CuCdZn2O4 (space group Pm) | MACE-MPA-0 (machine-learned potential) | mean atomic volume: 13.3 Å3/atom
SnSi4C5 (space group R3m) | PET-OMat-S (machine-learned potential) | mean atomic volume: 11.6 Å3/atom
Ge₂CO₆ (space group C222), at 7.5 GPa | DFT (PBE) | conduction-band effective mass: 0.49 m_0
ZrPtS₂Se₂ (space group P3̄m1) | rev-vdW-DF2 | mean atomic volume: 21.8 Å3/atom
Ge₃Si (space group P4̄m2) | GFN1-xTB (tight binding) (remark: without LO-TO splitting) | top zone-centre optical mode: 319 cm⁻¹
NaCl-type ZrB (space group Fm-3m), on the lattice of ZrC | PW91 | electronic DOS in a window of about ±0.2 eV centered on the Fermi energy: 0.529 states/eV per atom | average electron speed at the Fermi level: 6.817 10⁵ m/s
WMoS₂Se₂ (space group P6̄m2), -0.5% biaxial strain in the (0001) plane | rev-vdW-DF2 | theoretical Eg: 0.62 eV; vs observed: WMoS2Se2 (alloy, P63/mmc): optical gap = 1.74 eV (nanostructure, UV-Vis absorbance)
ReSnS₂Te₂ (space group Imm2), +1% biaxial strain in the (100) plane | r2SCAN meta-GGA | longest Te–neighbour distance in the first coordination sphere: 3.106 Å | (100) out-of-plane strain: -0.314 %
LiAgH₂ (space group R3̄m) | DFT (PBE) | theoretical Eg: 0.63 eV
HfSiO₄ (space group Cmmm), at 6 GPa | DFT (PBE) | hole eff. mass (directional harmonic avg.): 1.678 m_0
InAlN₂ (space group P6̄m2), at 8 GPa | r2SCAN meta-GGA | conduction-band effective mass: 0.18 m_0
HfSi (space group Cmmm) | r2SCAN meta-GGA | mean atomic volume: 17.5 Å3/atom; vs observed: HfSi (Pnma): volume = 16.97 Å³/atom (diffraction)
Cd₄Zn₄STe₇ (space group Cm), -2% biaxial strain in the (100) plane | DFT (PBE) | length of lattice vector a: 19.61 Å | length of lattice vector b: 4.365 Å | c-axis length: 14.60 Å | calculated density: 5.518 g cm⁻³ | avg. NN distance rNN: 2.643 Å | shortest Zn–neighbor distance in the first coordination shell: 2.417 Å
LaAl₃C₃ (space group P6₃/mmc), +2.4% biaxial strain in the (0001) plane, other dimensions held | DFT (PBEsol) (remark: doubtful) | E_strain: 16.32 meV atom⁻¹
Cs₂Ge₂Br₃I₃ (space group Cm), -3.6% biaxial strain in the (001) plane | GLLB-SC | conduction-band effective mass: 0.16 m_0
SnSi₂O₆ (space group C222), +1% uniaxial strain along [010] | PET-OMat-S (machine-learned potential) | E_strain: 0.260 meV atom⁻¹ | stress along the uniaxial loading direction (positive for tension): 0.505 GPa
LaNbO4 (space group P-4m2) | DFT (PBE) | theoretical Eg: 1.38 eV; vs observed: LaNbO4 (C2/c): optical gap = 4.35 eV (from a fit that allows for excitons, at an unstated temperature, by diffuse reflectance, on a powder)
Cs₂Pb₂Cl₃Br₃ (space group P4̄m2), +2% biaxial strain in the (001) plane | PET-MAD-S 1.6 (machine-learned potential) | E_strain: 5.182 meV atom⁻¹ | avg. in-plane stress (+ = tension): 0.979 GPa
Ag₃HBr₂ (space group P3̄m1) | DFT (PBE) | min. optical phonon freq. at Γ (imag. as negative): -611.9 cm⁻¹
CoSb₆S₂ (space group P6̄2m) | AM05 (remark: doubtful: it includes the strain energy of another functional's geometry) | formation energy: 0.23 eV per atom
Ge2Sn3 (space group R-3m) | r2SCAN meta-GGA | electronic DOS in a window of about ±0.2 eV centered on the Fermi energy: 0.138 states/eV per atom
MnFe2NiB2 (space group Fmm2), +3.6% shear strain between [100] and [010] | r2SCAN meta-GGA | electronic DOS in a window of about ±0.2 eV centered on the Fermi energy: 0.550 states/eV per atom | electron spin polarization in an energy window around EF: -10.75 % | largest atomic spin magnetic moment: 2.555 μ_B
CaPb₂TeO₆ (space group Fm3̄m) | DFT (PBE) | min. optical phonon freq. at Γ (imag. as negative): -166.5 cm⁻¹
YGeSbTe4 (space group I-4m2) | SevenNet-0 (machine-learned potential) (remark: without LO-TO splitting) | top zone-centre optical mode: 148 cm⁻¹
TaO₂F (space group P4/mmm), -2.4% uniaxial strain along [001] | DFT (PBE) | average transverse strain: 0.096 %
MoSe₂, free-standing 2D crystal, +2% biaxial strain in its plane | HSE06@PBE | theoretical Eg: 1.67 eV
Nd₂MnO₄ (space group Fmmm) | HSE06 hybrid DFT | magnetization M: 0.08 μB per atom
HfZrNi2Sn2 (space group R3m), +2% uniaxial strain along [0001] | SCAN | mean atomic volume: 18.7 Å3/atom
AlCu (space group Pm-3m), at 2 GPa | DFT (PBE) (remark: doubtful) | volume strain εV: -1.100 %
Sc₅BN₆ (space group R32) | DFT (PBEsol) | theoretical direct band gap: 2.034 eV
HfMoTi₂O₈ (space group Cmm2) | DFT (PBE) (remark: doubtful: it includes the strain energy of another functional's geometry) | formation energy: -2.76 eV per atom
fcc Pt, at 10 GPa | AM05 | electronic DOS in a window of about ±0.2 eV centered on the Fermi energy: 1.684 states/eV per atom | average electron speed at the Fermi level: 4.566 10⁵ m/s